PBE gives a neutral vacant tellurium site (site 1 of 4) in a sheet of Sb4AsTe4Br (20 atoms per supercell) (remark: doubtful) an ionization potential of 5.31 eV.

LDA predicts that substitutional oxygen on the bromine site in Sr2BN2Br (R-3m, rhombohedral) (1 of 4 replaced) has a calculated widest gap near the Fermi level of 2.376 eV and a calculated gap between filled and empty levels of 0.000 eV.

r2SCAN+rVV10 gives a nanosheet of Ge2SbBiS5 (P3m1, trigonal) (2-layer-thick film) (remark: doubtful) an ionization potential of 5.80 eV.

PBEsol gives cubic cadmium telluride a calculated band gap of 0.64 eV. Measurements on CdTe (F-43m) find a band gap of 1.5 eV (sphalerite, at Γ).

PBE+D3(BJ) predicts that NbWSSe3 (Pm, monoclinic) has a lattice constant a of 5.756 Å, a lattice constant b of 3.321 Å, a lattice constant c of 12.44 Å and a β of the conventional cell of 90.00 °.

LDA predicts that HfPtS4 (P2/m, monoclinic) has a calculated band gap of 0.57 eV.

PBE predicts that a neutral P vacancy in TaP2 (I4/mmm) (27-atom cell) has a mean outward shift of the defect site's first shell of neighbours of -0.001 Å and a largest shift of a host atom of 0.368 Å.

PBEsol gives substitutional gallium on the zinc site in ordered Mg0.5Zn0.5O (R-3m, rhombohedral) (1 of 8 replaced) a calculated widest gap near the Fermi level of 1.946 eV and a calculated gap between filled and empty levels of 0.000 eV. In experiments on Mg0.5Zn0.5O (alloy), the band gap is 4.5 eV (film).

EAM (force field) predicts that the (11-20) face of PtAg (P-6m2, hexagonal) (film thickness 7.0 Å) has a surface energy of 1.83 J/m².

r2SCAN+rVV10 predicts that the (001) face of Pd2Ga (Pnma, orthorhombic) (film thickness 3.9 Å) has a calculated band gap of 0.00 eV.

PBEsol gives neutral antisite tantalum on the tungsten sublattice in TaWSi4 (Cmmm, orthorhombic) (36-atom supercell, elemental reference states) a defect formation energy of -0.23 eV.

PBE0@PBE gives the (001) face of anosovite-type tantalum(V) nitride (film thickness 10.3 Å) an electron affinity of 2.82 eV.

r2SCAN gives substitutional lead on the indium site in Heusler ScCu2In (Fm-3m, cubic) (1 of 8 replaced) a lattice constant a of 6.385 Å, a mean distance from the doped site to its 8 nearest neighbours of 2.831 Å and a change in volume per atom of 0.784 %.

PBEsol gives Si7C (R3, rhombohedral) (remark: doubtful) a density of states within about 0.4 eV of the Fermi level of 0.144 states/eV per atom.

PBEsol gives the (110) face of CsCl-type AuZn (film thickness 13.5 Å) a work function of 4.98 eV.

PBE predicts that the (11-20) surface of Al2CS (R3m) (3.4 Å film) (remark: doubtful: it includes the strain energy of another functional's geometry) has a surface energy of 0.78 J/m².

PBE predicts that 3R-CaSi2 (R-3m) (remark: doubtful: it includes the strain energy of another functional's geometry) has an energy of formation of -0.38 eV per atom. Experiment gives CaSi2 (C12, R-3m) a formation enthalpy of -0.522 eV/atom (298 K).

PBEsol gives Fe6Co4NiPt (C2/m, monoclinic) a volume of 11.4 Å³ per atom.

PBEsol gives substitutional tin on the gallium site in Cu2InGaO4 (P-3m1, trigonal) (1 of 4 replaced) a lattice constant a of 3.193 Å, a lattice constant c of 11.58 Å, a mean distance from the doped site to its 6 nearest neighbours of 2.155 Å and a change in volume per atom of 3.857 %.

r2SCAN predicts that Ag10P2S8I3Cl (Cm) has an energy of mixing from Ag5PS4I2 and Ag5PS4Cl2 in the Amm2 structure of -2.862 meV/atom.

PBE0@PBE gives the (100) face of Tl2CdSnTe4 (I-42m, tetragonal) (film thickness 8.7 Å) a calculated smallest direct gap of 2.223 eV.

HSEsol gives a nanosheet of W3SeS5 (remark: doubtful: it includes the strain energy of another functional's geometry) an energy of mixing from WSe2 and WS2 as such sheets of 0.108 meV/atom.

r2SCAN gives ZrWC2 (P-6m2, hexagonal) a volume of 11.4 Å³ per atom.

HSE06@PBE predicts that Bi2InGaO6 (R3, rhombohedral) has a calculated band gap of 2.78 eV.

PBEsol+D3(BJ) predicts that the (0001) face of ZnAg3 (P63/mmc, hexagonal) (film thickness 11.6 Å) (remark: doubtful) has a density of states within about 0.2 eV of the Fermi level of 0.364 states/eV per atom.

r2SCAN predicts that substitutional indium on the silicon site in ordered Ge0.75Si0.25 (P-1, triclinic) (1 of 8 replaced) has a lattice constant a of 3.996 Å, a lattice constant b of 6.912 Å, a lattice constant c of 6.894 Å, a mean distance from the doped site to its 4 nearest neighbours of 2.563 Å and a change in volume per atom of 1.908 %.

PBEsol predicts that substitutional carbon on the nitrogen site (site 6 of 8) in ordered Ge0.5Si2.5N4 (Pm, monoclinic) (1 of 24 replaced) has a net spin moment of the cell of 1 μB and a largest spin moment on one atom of 0.363 μB.

HSE06 gives Li5NCl2 (R-3m, rhombohedral) a calculated band gap of 3.16 eV.

PBEsol+U gives Sr2ZnTeO6 (Fm-3m, cubic) a static permittivity of 22.2. Experimentally, Sr2ZnTeO6 (C2/m) has a static permittivity of 14.1 (powder).

r2SCAN gives the (001) face of LaNiBN (P4/nmm, tetragonal) (film thickness 22.4 Å) a work function of 2.08 eV.

optB86b-vdW gives a nanosheet of bismuth triiodide (P-31m, trigonal) (2-layer-thick film) a calculated smallest direct gap of 2.378 eV. Experimentally, bulk BiI3 (R-3) has a smallest direct gap of 1.96 eV (single crystal, spectroscopic ellipsometry).

AM05 gives a neutral vacant titanium site in a sheet of TiSTe (36-atom simulation cell, biaxially strained in-plane by +3%, relative to the pure elements) (remark: doubtful: it includes the strain energy of another functional's geometry) a defect formation energy of 3.91 eV.